Calculated properties

r²SCAN+SOC run on cesium yttrium cadmium bromide (CsYCdBr6) (P312) finished: mean electron mass = 0.72 m_e
PET-OMat-S (machine-learned potential) run on Mg2CdS2Se (Imm2) finished: bulk modulus = 50 GPa
HLE17 run on Mn3Be3Se4Te2 (P3m1) (remark: not the ground state) finished: calculated band gap = 0.35 eV
r2SCAN run on Ag-Cu compound AgCu2 (Immm) (remark: doubtful: it relaxed to a cell whose proportions differ from the given one's by over 8%) finished: energy of formation = 0.11 eV/atom
HSE06 run on alpha-Sn (Fd-3m), ε_biax = +4.5% in the (001) plane, all other strains zero (remark: doubtful) finished: calculated band gap = 0.23 eV; vs experiment: unstrained Sn (Fd-3m): band gap 0 eV (at an unstated temperature)
r2SCAN run on cobalt tungsten silicide (Co2WSi6) (C222) finished: density = 7.028 g/cm³, mean distance to the nearest neighbour = 2.400 Å, lattice constant a = 4.471 Å, lattice constant b = 7.557 Å, lattice constant c = 6.577 Å, mean distance from the Co site to its 10 nearest neighbours = 2.541 Å
PET-MAD-S 1.6 (machine-learned potential) run on In2GaAlSb4 (Pmm2) finished: bulk modulus = 46 GPa
r2SCAN run on W-Mo compound W4Mo (Fmmm), uniaxial strain ε = +0.8% along [010] (remark: without LO-TO splitting) finished: top optical phonon = 240 cm-1